Computed values

rSCAN gives rhombohedral SnGeSi4N8 [R3m, no. 160] (remark: doubtful) a hole effective mass (harmonic mean over directions) of 1.237 mₑ.
GGA-PBEsol predicts that Nb2CSn MAX phase has a ΔH_f of -0.6 eV per atom.
GGA-PBE gives monoclinic HfZrN2 [C2/m, no. 12] a ρ_calc of 10.38 g/cm³ and an average nearest-neighbor distance ⟨d_NN⟩ of 2.266 Å.
vdW-DF2 predicts that BaAlSn [P-6m2] has a ΔH_f of -0.6 eV per atom.
r²SCAN gives orthorhombic NbMo [Imma, no. 74] an average DOS within approximately ±0.2 eV of the Fermi level of 0.589 states/eV per atom and a ⟨v_F⟩ of 6.871 10⁵ m/s.
LAK predicts that hexagonal Na6GeTe [P-6m2, no. 187] (remark: doubtful: it includes the strain energy of another functional's geometry) has a ΔH_f of -0.4 eV per atom.
GGA-PBEsol predicts that tetragonal WAl2 [I4/mmm, no. 139] has an atomic volume of 15 Å³/atom.
GGA-PBE predicts that Al2PAs [P-4m2] has an atomic volume of 22 Å³/atom.
PBE+D3(BJ) predicts that CdHgCl4 [C2/m] has a mean distance between the mercury site and the 6 closest atoms of 2.700 Å.
PET-OMAD-S (machine-learned potential) gives trigonal NbTiAlC [P-3m1, no. 164] an atomic volume of 14 Å³/atom.
PET-OMat-S (machine-learned potential) gives Sn2C3Si3 [Cm] (+2.25% uniaxial strain along [001]) an atomic volume of 16 Å³/atom.
PET-OMat-S+D3(BJ) (machine-learned potential) predicts that trigonal bismuth(III) oxide [P-3m1, no. 164] (at 3 GPa) has an atomic volume of 15 Å³/atom. As measured, Bi2O3 (P-421c) at ambient pressure has a volume of 16.88 Å³/atom (diffraction).
GGA-PBE gives CdZnS2 [P3m1] (-4.5% biaxial strain in the (0001) plane, other dimensions held) an average nearest-neighbor distance ⟨d_NN⟩ of 2.359 Å, a smallest first-neighbour distance of sulfur of 2.289 Å and a maximum first-shell bond length around sulfur of 2.481 Å.
LDA gives orthorhombic Ru11Pt [Pmm2, no. 25] an average DOS within approximately ±0.4 eV of the Fermi level of 0.904 states/eV per atom.
HSE gives epsilon-LiV2O5 a computed E_gap of 1.0 eV.
LDA gives SbAl2P3 [P3m1] a computed E_gap of 0.0 eV.
LDA+U predicts that monoclinic manganese bromide [C2/m, no. 12] (+1.6% biaxial strain in the (001) plane, other dimensions held) has a net spin moment of 0.0 Bohr magnetons per atom.
GGA-PBEsol predicts that orthorhombic W3MoO12 [Pmm2, no. 25] (+3% uniaxial strain along [001], other dimensions held) (remark: doubtful) has a hole effective mass (harmonic mean over directions) of 1.579 mₑ.
GGA-PBEsol gives Li4YVO6 [C2] a ρ_calc of 3.874 g/cm³, an average nearest-neighbor distance ⟨d_NN⟩ of 1.967 Å, a length of lattice vector a of 5.151 Å, a lattice constant b of 9.010 Å, a lattice parameter c of 5.198 Å and an interaxial angle β in the conventional cell of 110.5 degrees.
MACE-MPA-0 (machine-learned potential) predicts that trigonal Pb3Hf2SnO9 [P3m1, no. 156] has an isotropic shear modulus μ (Hill approximation) of 64.75 GPa, an E_Hill of 166.7 GPa, an elastic stiffness c11 of 240.0 GPa, an elastic stiffness c12 of 93.92 GPa, an elastic stiffness c13 of 76.59 GPa and an elastic stiffness c33 of 205.7 GPa.
HSE06@PBE predicts that Ge2SbAsTe5 [P3m1] (remark: doubtful: the k-points may have missed a band edge, or a crossing of bands) has a computed E_gap of 0.4 eV.
GGA-PBE gives δ-AuSn [P63/mmc, no. 194] (at 4 GPa) an average DOS within approximately ±0.2 eV of the Fermi level of 0.322 states/eV per atom and a ⟨v_F⟩ of 11.66 10⁵ m/s.
LDA predicts that CsCl-type PdLi [Pm-3m] has an average DOS within approximately ±0.2 eV of the Fermi level of 0.350 states/eV per atom and a ⟨v_F⟩ of 7.564 10⁵ m/s.
GGA-PBEsol gives trigonal SnHf3O8 [P3m1, no. 156] a ρ_calc of 3.665 g/cm³, an average nearest-neighbor distance ⟨d_NN⟩ of 1.928 Å, a length of lattice vector a of 6.306 Å, a lattice parameter c of 10.29 Å and a mean distance between the hafnium site and the 4 closest atoms of 1.930 Å.
GGA-PBE predicts that Bi2BAlO6 [P4/mmm] has a ρ_calc of 9.000 g/cm³, an average nearest-neighbor distance ⟨d_NN⟩ of 1.914 Å, a length of lattice vector a of 3.824 Å, a lattice parameter c of 6.962 Å and a mean distance between the boron site and the 6 closest atoms of 1.781 Å.
GGA-PBEsol gives rhombohedral Al2NP [R3m, no. 160] an isotropic shear modulus μ (Hill approximation) of 45.25 GPa, an E_Hill of 119.5 GPa, an elastic stiffness c11 of 164.1 GPa, an elastic stiffness c12 of 71.84 GPa, an elastic stiffness c13 of 73.59 GPa and an elastic stiffness c33 of 253.4 GPa.
LDA gives B20 manganese monosilicide [P213, no. 198] a computed E_gap of 0.0 eV. Measurements on it find a band gap of 0 eV (a metal, no gap).
GLLB-SC predicts that orthorhombic AlB2N3 [Cmc21, no. 36] (at 16 GPa) (remark: doubtful) has a hole effective mass (harmonic mean over directions) of 1.012 mₑ.
LDA gives orthorhombic CoNiGeSi [Pmc21, no. 26] (-1.5% uniaxial strain along [100]) an average DOS within approximately ±0.2 eV of the Fermi level of 0.349 states/eV per atom, a strain energy per atom of 0.562 meV atom⁻¹ and a σ (uniaxial, tension positive) of -0.978 GPa.
GGA-PBEsol gives hexagonal NiAl7 [P-6m2, no. 187] (+2.25% biaxial strain in the (0001) plane) an atomic volume of 16 Å³/atom.
GGA-PBE gives trigonal Hf2TaC2N [P-3m1, no. 164] (remark: doubtful: it includes the strain energy of another functional's geometry) a ΔH_f of -1.2 eV per atom.
GGA-PBEsol predicts that Co3InN [Pm-3m] (no spin) has a length of lattice vector a of 3.777 Å, a ρ_calc of 9.416 g/cm³ and an average nearest-neighbor distance ⟨d_NN⟩ of 2.045 Å. As measured, Co3InN (Pm-3m) has a = 3.854 Å (powder diffraction).